{"compound": "WTa2 (010)", "space_group": "Fmmm, no. 69", "system": "d_slab = 4.6 Å", "method": "DFT-PBEsol", "surface energy γ [J/m^2]": 2.92}
{"compound": "hexagonal nickel selenide (10-10)", "system": "d_slab = 6.3 Å", "method": "DFT (LDA)", "surface energy γ [J/m^2]": 0.70}
{"compound": "α-bismuth (11-20)", "system": "d_slab = 11.5 Å", "method": "DFT (LDA)", "electron work function [eV]": 4.52, "experiment": "Bi (rhombohedral, R-3m): work function 4.34 eV"}
{"compound": "δ-tungsten mononitride", "space_group": "P-6m2, no. 187", "method": "LAK", "DOS within ~0.4 eV of EF [states/eV per atom]": 0.505}
{"compound": "rhombohedral tungsten disulfide", "system": "freestanding sheet, thickness 1 layer", "method": "DFT (LDA)", "cleavage energy Ecl [J/m^2]": 0.19}
{"compound": "TiSnS3Se", "space_group": "P3m1, no. 156", "system": "neutral O interstitial defect, 24 atoms per supercell", "method": "DFT-HSE06", "calculated widest band gap in the vicinity of the Fermi level [eV]": 0.982, "calculated E_LUMO − E_HOMO [eV]": 0.982}
{"compound": "tetragonal strontium titanate", "space_group": "I4/mcm, no. 140", "system": "neutral vacant Ti site, 40 atoms per supercell", "method": "DFT-PBEsol", "remark": "doubtful: the moment doesn't fit the electron count, so bands are partly filled on this k-mesh", "total spin magnetic moment of the cell [μB]": 2.502, "highest spin magnetic moment among all atomic sites [μB]": 0.353}
{"compound": "CdZnSSe", "space_group": "P3m1", "system": "(11-20) surface, 8.2 Å film", "method": "DFT-HSE06", "calculated Eg (direct) [eV]": 2.781, "experiment": "Cd0.5Zn0.5S0.5Se0.5 (wurtzite, P63mc): band gap 2.43 eV (film, 300 K, optical transmission)"}
{"compound": "RuCoSi2 (001)", "space_group": "P21, no. 4", "system": "d_slab = 13.7 Å", "method": "DFT-PBEsol", "surface energy γ [J/m^2]": 2.11}
{"compound": "Y3AlN4 (11-20)", "space_group": "R-3m, no. 166", "system": "d_slab = 8.3 Å", "method": "HSEsol", "calculated energy gap [eV]": 1.40}
{"compound": "SnGe2Te3 (010)", "space_group": "Cm, no. 8", "system": "d_slab = 8.5 Å", "method": "HSE06@PBE", "IP [eV]": 4.67}
{"compound": "B2CSe", "space_group": "R3m", "system": "sheet, 1 layer", "method": "HSE06@PBE", "remark": "doubtful", "conduction band minimum below the vacuum level [eV]": 3.21}
{"compound": "Ta2NbAlCN3", "space_group": "Pmm2, no. 25", "method": "DFT-PBE", "ΔHf [eV atom⁻¹]": -0.81}
{"compound": "soda niter (sodium nitrate)", "system": "substitutional Cd on the Na site, 1-in-8 replacement", "method": "DFT-r2SCAN", "unit-cell edge length a [Å]": 5.036, "unit-cell parameter c [Å]": 16.45, "⟨dNN⟩ (dopant site, 6-fold coordination) [Å]": 2.336, "change in average atomic volume [%]": 0.097}
{"compound": "AgCuAl2 (11-20)", "space_group": "P-6m2, no. 187", "system": "d_slab = 5.7 Å", "method": "DFT-PBEsol", "remark": "doubtful", "DOS within ~0.2 eV of EF [states/eV per atom]": 0.366}
{"compound": "Cd2Mg2S3Se", "space_group": "Pmm2, no. 25", "system": "substitutional Bi on the Mg site (next to 4 S), 25% Bi substitution", "method": "DFT-r2SCAN", "calculated E_LUMO − E_HOMO [eV]": 0.146}
{"compound": "CrTiHfN3", "space_group": "Imm2, no. 44", "method": "r²SCAN+rVV10", "DOS within ~0.4 eV of EF [states/eV per atom]": 0.327, "spin polarization P close to the Fermi level [%]": -16.62, "highest spin magnetic moment among all atomic sites [μB]": 2.399}
{"compound": "Pt3NiGeSi3", "space_group": "Pm, no. 6", "system": "substitutional In on the Si site (next to 2 Ge, 1 Ni and 5 Pt), 1-in-12 replacement", "method": "PET-OMAD-S (machine-learned potential)", "energy of substitution [eV]": 0.67}
{"compound": "Co2Cu (110)", "space_group": "I4/mmm, no. 139", "system": "d_slab = 7.2 Å", "method": "EAM (force field)", "surface energy γ [J/m^2]": 1.90}
{"compound": "TiW4", "space_group": "C2/m", "system": "(100) surface, 6.5 Å film", "method": "AM05", "DOS within ~0.2 eV of EF [states/eV per atom]": 1.263}
{"compound": "LiAu2", "space_group": "P-3m1, no. 164", "system": "neutral native Li interstitial, Li-rich limit, 27-atom supercell under +1.2% (0001) biaxial strain ({111} of the parent cubic lattice)", "method": "PBE+D3(BJ)", "remark": "doubtful: it includes the strain energy of another functional's geometry", "formation energy E_f [eV]": 0.78}
{"compound": "3C-silicon carbide", "system": "substitutional P on the Si site, 1-in-16 replacement", "method": "MS2", "remark": "doubtful: it includes the strain energy of another functional's geometry", "energy of substitution [eV]": 1.64}
{"compound": "InGaPSb (11-20)", "space_group": "P3m1, no. 156", "system": "d_slab = 4.2 Å", "method": "DFT-PBEsol", "surface energy γ [J/m^2]": 0.29}
{"compound": "Fe4Ni", "space_group": "I4/m, no. 87", "method": "MACE-MPA-0 (machine-learned potential)", "remark": "without LO-TO splitting", "highest phonon wavenumber at q = 0 (without LO–TO splitting) [1/cm]": 252}